Computed values

Rh2P2SeS (space group P21) | HSE06 hybrid DFT | heat of formation: -0.91 eV/atom
Eu2ZnCu3Ga4 (space group Cm) | r2SCAN meta-GGA | magnetic moment per atom: 1.40 μ_B/atom
chalcopyrite silver gallium sulfide (space group I4̄2d) | r2SCAN-L | calculated largest gap near EF: 1.351 eV | calculated ε(lowest unoccupied) − ε(highest occupied): 1.351 eV [lab value: band gap 2.56 eV]
ordered YP₀.₈Sb₀.₂ (space group R3̄m), point defect C_P (site 1 of 2), 1-in-12 replacement | HSE06 hybrid DFT | average DOS within approximately ±0.4 eV of the Fermi level: 0.133 states/eV per atom
Sr₃NBi (space group P6₃/mmc), point defect O_N, 1-in-6 replacement | r2SCAN meta-GGA (remark: doubtful) | substitutional energy: -3.26 eV
TaGeTe₄ (space group Cmc2₁), two-dimensional structure, 1 layer thick | MS-PBEl (remark: doubtful) | average DOS within approximately ±0.2 eV of the Fermi level: 0.449 states/eV per atom
Cr₃CAs (space group Cmcm) | r2SCAN meta-GGA (remark: not the ground state) | magnetic moment per atom: 1.09 μ_B/atom
Nb₄CrN₅ (space group I4/m), (100) surface plane, 13.7 Å thick layer | DFT (PBEsol) | surface energy γ: 1.64 J m⁻²
NaAlP₂Se₆, two-dimensional structure | DFT (PBEsol) | IP: 6.15 eV
Au₄Cu₄Ge (space group I4/mmm), (001) surface plane, 3.8 Å thick layer | rev-vdW-DF2 | workfunction: 5.07 eV
Y2Sc2O (space group P4/mmm), Lu substituting for Sc (12-fold site), 1 in 12 | r2SCAN+SOC | average DOS within approximately ±0.4 eV of the Fermi level: 1.048 states/eV per atom
Na₂BaSiSe₄ (space group I4̄2m), point defect Se_Na×, calculated in a cell of 32 atoms | r2SCAN meta-GGA | total spin magnetic moment of the cell: 1 Bohr magnetons | largest atomic spin magnetic moment: 0.521 Bohr magnetons
AuAlS₂ (space group P2/c), point defect V_Al×, 32-atom cell, chemical potentials of the pure elements | SevenNet-l3i5 (machine-learned potential) | formation enthalpy: 4.00 eV
Ru₂IrCo₄ (space group R3m), (112̄0) surface plane, 3.9 Å thick layer | DFT (PBEsol) | workfunction: 4.56 eV
MgLaAu₂Zn₂ (space group P3̄m1), (101̄0) surface plane, 7.8 Å thick layer | AM05 | calculated bandgap energy: 0.00 eV
ScAu₅ (space group C2/m), (010) surface plane, 4.1 Å thick layer | DFT (PBEsol) | workfunction: 4.77 eV
SrMg₈Ir₄ (space group I4/mmm), point defect V_Ir×, 52-atom cell, chemical potentials of the pure elements | HSE06 hybrid DFT (remark: doubtful: it includes the strain energy of another functional's geometry) | formation enthalpy: 1.83 eV
ordered WSe₁.₅Te₀.₅ (space group P2/m), two-dimensional structure, 1 layer thick | rVV10 (remark: doubtful) | IP: 5.29 eV
TiBi2 (space group Fddd), (100) surface, 4.3 Å film | r2SCAN meta-GGA | workfunction: 4.41 eV
CaSb (space group P6̄2m), point defect Si_Sb (site 2 of 2), 1-in-18 replacement | DFT (PBEsol) | substitutional energy: 1.53 eV
ordered PtTeSe₂.₅S₁.₅ (space group P1) | optB88-vdW (remark: doubtful: it includes the strain energy of another functional's geometry) | ΔH_mix relative to PtTeSe₄ (C2/m) and PtTeS₄ (C2/m): 2.271 meV per atom
HgTeCl (space group P1̄), two-dimensional structure, 1 layer thick | GW (G0W0 from r2SCAN) | calculated bandgap energy: 3.04 eV
CoCu₃Al₄ (space group P4/mmm), (110) surface plane, 4.1 Å thick layer | WC | workfunction: 4.51 eV
RbAgHgSe2 (space group C2/m), (010) surface, 6.6 Å film | HSEsol | calculated minimum vertical band gap: 1.883 eV
ordered ZnS₀.₅Se₀.₅ (space group Pm), point defect V_S× (site 4 of 4), calculated in a cell of 32 atoms | DFT (PBEsol) | calculated largest gap near EF: 1.500 eV | calculated ε(lowest unoccupied) − ε(highest occupied): 1.500 eV
Mg₃Ni₂In₂ (space group R3̄m) | DFT-LDA | calculated bandgap energy: 0.00 eV
ordered GaTe₀.₅Se₀.₅ (space group P6₃mc), two-dimensional structure, 3 ML | rev-vdW-DF2 (remark: doubtful) | EA: 5.13 eV
6R-tantalum diselenide, point defect Mn_Ta (site 2 of 2), 1-in-8 replacement | rMS-RPBEl | average DOS within approximately ±0.4 eV of the Fermi level: 0.442 states/eV per atom | spin polarization around the Fermi energy: -12.70 % | total spin magnetic moment of the cell: 2.462 Bohr magnetons | largest atomic spin magnetic moment: 3.348 Bohr magnetons
SrYO₄ (space group C2/m) | M11-L | average DOS within approximately ±0.4 eV of the Fermi level: 0.755 states/eV per atom
Zn₃Al (space group P4/mmm), (110) surface plane, 9.8 Å thick layer | mBEEF (remark: doubtful) | workfunction: 4.71 eV
strontium titanate (space group P2₁/m), (100) surface plane, 21.5 Å thick layer | r2SCAN meta-GGA | IP: 5.66 eV [lab value: SrTiO3 (cubic perovskite, Pm-3m): ionisation energy 7.5 eV ((001) face, photoelectron spectroscopy)]
Ag₅Al₇ (space group P2/m), point defect Ag_Al× (next to 2 Ag and 10 Al), calculated in a cell of 24 atoms | DFT (PBEsol) | average DOS within approximately ±0.4 eV of the Fermi level: 0.326 states/eV per atom